Crystal, Symmetry, System, Functional, Remark, Work function φ [eV], measured
beta-ZrSi, "Cmcm, No. 63", "(010) slab, 19.9 Å film", PBE, -, 3.22, -
Ge2MnTe4, R3m, "sheet, 1 layer", LDA, doubtful, 4.88, -
BaTl2, P63/mmc, "(10-10) surface, 4.5 Å film", LDA, -, 3.01, -
tetragonal TeSe, "P4/mmm, No. 123", "(110) slab, 17.2 Å film", optB88-vdW, -, 4.97, -
TiSi, Cmmm, "(100) surface, 10.9 Å film", PBEsol, -, 3.91, -
PtPd3Te4, -, "thin (10-10)-oriented layer, about 7 Å thick, with S for the outermost Te", LDA, -, 5.67, -
tetragonal CuMnAl2, "P4/mmm, No. 123", "(110) slab, 4.0 Å film", PBEsol, -, 4.58, -
TiZrSe4, -, two-dimensional structure, MS2, -, 5.36, -
tetragonal ZrHfC2, "P4/mmm, No. 123", "(110) slab, 11.6 Å film", PBE, -, 4.24, -
fluorite-type In2Au, -, "(110) slab, 6.9 Å film", PBEsol, -, 4.26, -
tetragonal Fe2BaAs2, "I4/mmm, No. 139", "(101) slab, 3.8 Å film", PBE, doubtful, 4.24, "Fe2BaAs2 (122-type iron arsenide, I4/mmm): work function 1.8 eV ((001) face, photoemission spectroscopy)"
γ-AlTi, "P4/mmm, No. 123", "(101) slab, 13.9 Å film", PBEsol, -, 4.35, -